DFT results

| crystal | symmetry | system | theory | remark | highest optical phonon frequency at Γ [1/cm] | experiment |
|---|---|---|---|---|---|---|
| anti-ReO3 Cu₃N | - | +2.4% biaxial strain in the (110) plane, other dimensions held | HSE06 | without LO-TO splitting | 626 | Cu3N (cubic anti-ReO3, Pm-3m): highest zone-centre phonon 629.1 cm⁻¹ (film, FTIR reflectivity and transmissivity) |
| InAlPAs | Pmm2, orthorhombic | +1.5% uniaxial strain along [001], other dimensions held | HSE06 | without LO-TO splitting | 414 | - |